Calculated properties

GGA-PBE predicts that ZrTi3Si8 (space group Pmm2) (remark: doubtful: it includes the strain energy of another functional's geometry) has an E_form of -0.6 eV atom⁻¹.

PET-OMAD-S (machine-learned potential) predicts that cubic LiNaSiH6 (space group F-43m, No. 216) (+1% [111] uniaxial strain, lateral dimensions fixed) has a wavenumber of the lowest-lying optical phonon at the Brillouin zone centre (negative if imaginary) of -149.5 cm⁻¹.

MACE-MPA-0 (machine-learned potential) predicts that hexagonal Nb3TaN4 (space group P-6m2, No. 187) (+1.5% biaxial (10-10) strain at constant perpendicular cell length) has an E_strained − E_unstrained of 12.09 meV per atom and a ⟨σ_∥⟩ (tension positive) of 11.57 GPa.

DFT-LDA predicts that SiO2 (space group Fd-3m) (remark: without LO-TO splitting) has a highest optical phonon frequency at Γ of 1183 cm⁻¹. Experiment gives SiO2 (rutile (stishovite), P42/mnm) a highest zone-centre phonon of 967 cm⁻¹ (Raman scattering).

PET-OMAD-S (machine-learned potential) predicts that orthorhombic Al4PAs3 (space group Amm2, No. 38) has an energy relative to the Cm ordering with 42% unlike pairs of 1.560 meV per atom.

PET-OMat-S (machine-learned potential) gives rhombohedral Ge2Si3C3Sn2 (space group R3m, No. 160) (-2% (0001) biaxial strain) an E_strained − E_unstrained of 9.002 meV per atom and a ⟨σ_∥⟩ (tension positive) of -4.259 GPa.

rev-vdW-DF2 predicts that hexagonal boron nitride has a bulk modulus B_0 of 138 GPa. In experiments on it, the bulk modulus is 36.7 GPa (h-BN).

GGA-PBE gives cubic ZnMg3Se4 (space group Pm-3m, No. 221) (remark: doubtful) an average DOS within approximately ±0.2 eV of the Fermi level of 0.053 states/eV per atom.